First-principles data

crystal	symmetry	system	method	remark	calculated band gap [eV]	measured
Bi2P2S3	R-3m	-	DFT-PBEsol	-	0.00	-
PdNiSi2	Pmn21, orthorhombic	+5.4% shear strain between [001] and [100]	PW91	-	0.00	-
HfTaO4	P21/c, monoclinic	-	HSE03	-	0.00	-
CdHgSbF	P-6m2, hexagonal	-	PBE+D3(BJ)	-	0.00	-
Rb4SeS4	P-43m, cubic	+1.5% shear strain between [110] and [001]	DFT-PBEsol	-	1.45	-
Y3Sc2InN6	Pm, monoclinic	-	DFT-PBEsol	-	0.50	-
ordered GaP0.5As0.5	P3m1, trigonal	-	DFT-PBE	-	0.70	GaP0.5As0.5 (alloy, F-43m): band gap 2.0 eV (300 K)
ordered Hf0.5Ti0.5Si2	C2/m, monoclinic	-	LAK	-	0.00	-
LaY	P3m1, trigonal	-	DFT-r2SCAN	-	0.00	LaY (phase not stated): band gap 0 eV (a metal, no gap)
MnFeNi	Imm2, orthorhombic	-	TPSS	doubtful	0.00	-
Na3BiO4	Cmmm, orthorhombic	-0.8% biaxial strain in the (001) plane	GLLB-SC	-	2.89	unstrained Na3BiO4 (monoclinic, P2/c): band gap 2.61 eV (powder)
LaYAl2O6	R32, rhombohedral	-1% uniaxial strain along [0001]	HSE06@PBE	-	6.69	-